Simulation summary

Crystal  Space group  Case  Method  Remark  Result  expt.
Ce₃ZrO₈  C2/m, No. 12  -  GGA-PBEsol  -  shortest Zr–neighbor distance in the first coordination shell 2.203 angstrom; maximum distance from Zr to its first-shell neighbors 2.261 angstrom  -
La2TaNbO8  C2  -  B3LYP  -  computed minimum direct band gap 5.846 eV  -
NiAg3  P4/mmm  -0.5% uniaxial strain along [110]  GGA-PBEsol  -  cell volume per atom 15.0 Å^3/atom  -
Rb₃Ca₂Cl₇  I4/mmm, No. 139  -1% biaxial strain in the (110) plane  GGA-PBEsol  -  direction-averaged hole mass mh (harmonic mean) 2.084 m₀; E_strain 0.853 meV per atom; mean in-plane stress (negative in compression) -0.364 GPa  -
Li3AgCl3Br  I4mm  +2% uniaxial strain along [110]  GGA-PBE  -  wavenumber of the lowest-lying optical phonon at the Brillouin zone centre (negative if imaginary) 43.77 cm⁻¹; average ε∞ 3.381  -
MoWS3Se  P3m1  -  r²SCAN+rVV10  doubtful: it includes the strain energy of another functional's geometry  heat of formation -0.92 eV atom⁻¹  -
alpha-sodium metavanadate  -  +0.5% biaxial strain in the (100) plane  HSE  -  computed Eg 4.81 eV  unstrained NaVO3 (C2/c): band gap = 3.1 eV (powder, 295 K, diffuse reflectance)
chromium tribromide  -  free-standing 2D crystal  optB86b-vdW  -  computed Eg 1.53 eV  -
platinum  Fm-3m, No. 225  -  r²SCAN  -  cell volume per atom 15.3 Å^3/atom  volume = 15.09 Å³/atom (diffraction)
Ge₃Sn  P3m1, No. 156  -  GGA-PBE  -  cell volume per atom 26.9 Å^3/atom  -
V₃GeSe₈  -  free-standing 2D crystal, +4.8% biaxial strain in its plane  revPBE  -  total magnetic moment per atom 0.06 μ_B/atom  -
LiAg₂Al₂  P4/nmm, No. 129  -  GGA-PBEsol  -  a-axis length 3.865 angstrom; cell length c 12.36 angstrom; D_calc 4.976 g/cm³; average nearest-neighbour interatomic distance 2.652 angstrom  -
Sr₂ZrPbO₆  P4/m, No. 83  on the lattice of Sr2ZrSnO6  vdW-DF-C09  -  direction-averaged hole mass mh (harmonic mean) 1.285 m₀  -
Cd₄HgSSe₄  R3m, No. 160  at 6 GPa  GGA-PBEsol  -  cell volume per atom 25.3 Å^3/atom  -
NbAl₅  P6₃22, No. 182  -0.8% uniaxial strain along [0001]  GGA-PBE  -  cell volume per atom 16.3 Å^3/atom  -
YLuSi₂O₇  C2, No. 5  at 6 GPa  HSE  -  computed minimum direct band gap 6.724 eV  -